Simulation summary

compound, symmetry, case, theory, remark, theoretical min. direct gap [eV], expt.
aluminum orthoniobate, Cmmm, "under biaxial strain of +2% in the (100) plane, other dimensions fixed", DD-r2SCANH, -, 3.749, -
Ag2BiSbSe4, P2/m, -, SCAN0, -, 1.793, -
LT-zirconium(IV) molybdate, -, [001] axis strained uniaxially by +2%, DD-RSH-CAM, -, 6.582, -
BeCN₂, I-4m2, under biaxial strain of +4.5% in the (001) plane, HSE06 hybrid DFT, -, 5.426, -
SnSi₁₁, Pmm2, using the GeSi₁₁ cell parameters, GFN1-xTB (tight binding), doubtful: the gap is so narrow that the bands may be crossed or inverted, 0.371, -
CaZrP2O8, C2/m, on the lattice of SrZrP2O8, RS-DDH, -, 7.216, -
calcium trisulfide, Aea2, using the SrS₃ cell parameters, DD-RSH-CAM, -, 2.742, -
bismuthinite (bismuth trisulfide), Pnma, under biaxial strain of -0.75% in the (100) plane, evGW0@r2SCAN, -, 1.941, Bi2S3 (Pnma): smallest direct gap = 1.7 eV (electrodeposited film)
SrYAuSTe₂, Cmcm, -, HSE06 hybrid DFT, -, 1.503, -
Cd2SnSiAs4, I-4, -, DFT (PBEsol), doubtful: the gap is so narrow that the bands may be crossed or inverted, 0.106, -
LiLa₂NbO₆, P2₁/c, "under biaxial strain of +1% in the (001) plane, other dimensions fixed", DFT-LDA, -, 3.449, -
B3 beryllium monosulfide, -, -, HSE06+D3(BJ), -, 6.858, -
GaAl₂N₃, Imm2, under biaxial strain of +1% in the (001) plane, HSE06 hybrid DFT, -, 4.564, "GaAl2N3 (alloy, P63mc): band gap = 4.87 eV (film, optical transmittance and reflectance)"
ZrGeO4, I41/a, +0.8% biaxial strain in the (100) plane, DFT (PBEsol), -, 3.992, -
R-phase bismuth iron oxide, -, under biaxial strain of -3% in the (0001) plane, SCAN+rVV10, -, 1.817, -
CdGeIn₄O₈, R3m, -, PBEsol+D3(BJ), -, 1.068, -